Compound; Symmetry; Case; lab value; Method; Remark; top zone-centre optical mode [1/cm]
rhombohedral ordered InP0.25Sb0.75; R3m, rhombohedral; (0001) in-plane biaxial strain of -1.5%; -; PET-OMAD-S (machine-learned potential); without LO-TO splitting; 295
SrCdCu4O6; Pmm2; +2.4% biaxial strain in the (001) plane; -; r²SCAN; without LO-TO splitting; 605
monoclinic PNO; Cc, monoclinic; (001) in-plane biaxial strain of +1.5%; -; PBEsol; without LO-TO splitting; 1286
trigonal CdHgZn6Se8; P3m1, trigonal; -; -; PET-MAD-S 1.6 (machine-learned potential); without LO-TO splitting; 237
orthorhombic CaLaCu; Cmcm, orthorhombic; -; -; r²SCAN; without LO-TO splitting; 159
monoclinic NaAlSe2; C2/c, monoclinic; -; -; HSE06; without LO-TO splitting; 428
rhombohedral ordered ZnS0.6Te0.4; R3m, rhombohedral; -; -; PET-OMAD-S (machine-learned potential); without LO-TO splitting; 329
L12 TaRh3; Pm-3m, cubic; uniaxial ε_[001] = +2.4%, ε⊥ = 0; -; HSE06; without LO-TO splitting; 233
orthorhombic TaMo5; Cmmm, orthorhombic; (001) in-plane biaxial strain of +1%; -; HSE06; without LO-TO splitting; 285
Bi2O2Se; I4/mmm; -; -; r²SCAN; without LO-TO splitting; 435
tetragonal TaFePtPd; I-4m2, tetragonal; ε_biax = +2% in the (001) plane, all other strains zero; -; EAM (force field); "doubtful: it relaxed to a cell whose proportions differ from the given one's by over 8%; without LO-TO splitting"; 202
orthorhombic MnPtNi4; Cmmm, orthorhombic; under uniaxial strain of -0.75% in the [100] direction; -; r²SCAN; without LO-TO splitting; 267
Rh3Ag2Sb; P-3m1; +1.2% biaxial strain in the (0001) plane; -; PBEsol; without LO-TO splitting; 221
BaSi2; P4332; +1% biaxial strain in the (111) plane; BaSi2 (orthorhombic, Pnma): highest zone-centre phonon = 486 cm⁻¹ (film, Raman microscopy); PBEsol; without LO-TO splitting; 364
tetragonal MgCuZn; I4mm, tetragonal; -; -; PET-OMAD-S (machine-learned potential); without LO-TO splitting; 265
YWO4; Cmmm; -3% biaxial strain in the (001) plane; -; HSE06; without LO-TO splitting; 876